Calculated properties

Within r2SCAN, InSc15Fe7SrS32 (Cm) is found to have a theoretical bandgap of 0.36 eV.

Within r2SCAN, CoFeTc2Th2Si4 (Ibam) is found to have a theoretical bandgap of 0.00 eV.

Within HSE06, tungsten molybdenum oxide (WMoO6) (P21/c) is found to have a theoretical bandgap of 3.06 eV.

Within r2SCAN, potassium barium copper sulfide (KBa3Cu8S8) (Pm) is found to have a theoretical bandgap of 0.00 eV.

La16In14SnRuO48 (P1) was studied in r2SCANh, where its theoretical bandgap equals 2.01 eV.

Within HSE06, ZnBeO2 (I-42d) is found to have a theoretical bandgap of 4.62 eV.

lanthanum niobium oxide (LaNbO4) (I41/a) was studied in HSE06, where its theoretical bandgap equals 5.88 eV. As measured, LaNbO4 (monoclinic fergusonite, C2/c) has a band gap of 4.35 eV (powder, UV-vis diffuse reflectance).

Within HSE06, ZnLa2BaSe4S (I4/mcm) is found to have a theoretical bandgap of 1.90 eV.

the Rh-Ag-Sn compound Rh3AgSn2 (P-3m1) was studied in r2SCAN, where its theoretical bandgap equals 0.00 eV.

Within HSE06, InGaAs2 (Pmc21) is found to have a theoretical bandgap of 0.75 eV. In experiments on Ga0.5In0.5As (alloy), the band gap is 0.8 eV (polycrystal, 100 K, direct, n = 5e16 to 2.5e18 cm-3, photoconductivity).

indium aluminum antimonide (InAl3Sb4) (I-42m) was studied in HSE06+D3, where its theoretical bandgap equals 1.60 eV.

K2HfMo2O9 (P42/m) was studied in r2SCAN+U+rVV10, where its theoretical bandgap equals 3.83 eV.

Within r2SCAN+D3, PtSbI (Pmmn) is found to have a theoretical bandgap of 0.00 eV.

Ag3PbZn4In(AsO4)6 (C2) was studied in HSE06, where its theoretical bandgap equals 1.28 eV.

CdBeSi2As4 (I-4) was studied in HSE06, where its theoretical bandgap equals 1.80 eV.

Within r2SCAN, ZnSiF6 (R-3) is found to have a theoretical bandgap of 6.83 eV.